Simulation summary

When orthorhombic AlB2P2As (Imm2, No. 44) (-3% uniaxial strain parallel to [010]) is calculated with PET-OMAD-S (machine-learned potential), the volume is 14.5 Å³ per atom.
When Eu2Zn5Al (Cmcm) is calculated with PBE+U, the largest spin moment on one atom is 6.760 μB.
When monoclinic NaFeHf2F11 (sodium iron hafnium fluoride) (C2/m, No. 12) is calculated with PBE+U, the largest spin moment on one atom is 3.800 μB.
We ran DFT-r2SCAN on TaWCo4 (P-6m2) and found that its lattice constant a is 4.673 Å, its lattice constant c is 7.637 Å, its density is 13.81 g/cm³ and its mean distance to the nearest neighbour is 2.455 Å.
We ran DFT-PBEsol on monoclinic Pb3Ti2SnO9 (lead titanium tin oxide) (Pm, No. 6) (biaxially strained by -2% in the (001) plane) and found that its longest distance from Ti to its first shell of neighbours is 2.218 Å and its strain normal to the (001) plane is 1.640 %.
We ran DFT-PBE on tetragonal ordered Al0.5In0.5As (P4/mmm, No. 123) and found that its volume is 21.5 Å³ per atom.
When Cd4Zn2Se3Te3 (Cm) (-3.6% uniaxial strain along [010], other dimensions held) is calculated with PET-OMAD-S+D3(BJ) (machine-learned potential), the energy relative to the unstrained cell is 8.830 meV/atom and the uniaxial stress, positive in tension is -2.843 GPa.
We ran vdW-DF-cx on orthorhombic SnH4 (tin hydride) (Pban, No. 50) and found that its volume is 17.3 Å³ per atom.
When trigonal intermetallic CoCu (P3m1, No. 156) is calculated with revTPSS, the density of states within about 0.2 eV of the Fermi level is 0.493 states/eV per atom, the mean Fermi velocity is 5.097 10⁵ m/s, the spin polarisation near the Fermi level is -37.59 % and the largest spin moment on one atom is 1.625 μB.
When HfZr2TiO8 (Cmmm) (-2% biaxial strain in the (001) plane) is calculated with DFT-HSE06, the calculated smallest direct gap is 4.209 eV.
We ran DFT-r2SCAN on SiC (Pmm2) (+2.4% biaxial strain in the (010) plane, other dimensions held) and found that its density of states within about 0.2 eV of the Fermi level is 0.139 states/eV per atom and its mean in-plane stress, positive in tension is 8.992 GPa.
When tetragonal ordered BaZr0.5Ti0.5O3 (P4/mmm, No. 123) (biaxially strained by +2.4% in the (001) plane) is calculated with DFT-PBEsol, the electron effective mass is 0.60 electron masses.
When monoclinic Ca2HfRuO6 (calcium hafnium ruthenium oxide) (C2/m, No. 12) is calculated with LAK, the magnetic moment is 0.20 μB per atom.
When monoclinic InGe2TaTe8 (Cm, No. 8) (-0.75% uniaxial strain parallel to [010]) is calculated with optB88-vdW, the calculated band gap is 0.00 eV.
We ran HSE06@PBE on monoclinic InGa2Al3N6 (indium gallium aluminum nitride) (Cm, No. 8) (biaxially strained by -2.4% in the (010) plane) and found that its calculated smallest direct gap is 3.490 eV.
We ran revPBE on monoclinic FeCo2Te4 (iron cobalt telluride) (C2/m, No. 12) and found that its magnetic moment is 0.24 μB per atom.
We ran WC on rhombohedral Tl3SbS3 (R3m, No. 160) and found that its hole mass (harmonic mean over directions) is 0.337 m_e. Experimentally, it has a hole mass of 0.196 m_e (light holes, 10 K, from exciton line shapes in wavelength-modulated reflection).
When hexagonal intermetallic IrPtCu6 (P-6m2, No. 187) is calculated with MACE-MPA-0 (machine-learned potential), the lowest optical phonon at the zone centre (negative if imaginary) is 66.54 cm⁻¹.
We ran MACE-MPA-0 (machine-learned potential) on orthorhombic ordered Ta0.25Nb0.75P (Pmm2, No. 25) (biaxially strained by +1.2% in the (010) plane) and found that its volume is 15.8 Å³ per atom.
We ran DFT-r2SCAN on rhombohedral Ga2B3N4As (R3m, No. 160) (biaxially strained by +2.4% in the (0001) plane) and found that its density of states within about 0.2 eV of the Fermi level is 0.117 states/eV per atom.
We ran DFT-PBEsol on orthorhombic intermetallic MnFeCoNi (Pmm2, No. 25) (biaxially strained by -0.8% in the (001) plane) (remark: doubtful) and found that its energy relative to the unstrained cell is 2.346 meV/atom.
We ran DFT-r2SCAN on Al2NP (P4/mmm) and found that its density of states within about 0.2 eV of the Fermi level is 0.086 states/eV per atom.
We ran DFT (LDA) on rhombohedral ScBi2GaO6 (scandium bismuth gallium oxide) (R-3, No. 148) (-3% (0001) biaxial strain, out-of-plane dimension fixed) and found that its hole mass (harmonic mean over directions) is 1.403 m_e.
We ran WC on wurtzite AlP and found that its elastic Debye temperature is 525.5 K. In the lab, AlP (F-43m) shows a Debye temperature of 687 K (300 K).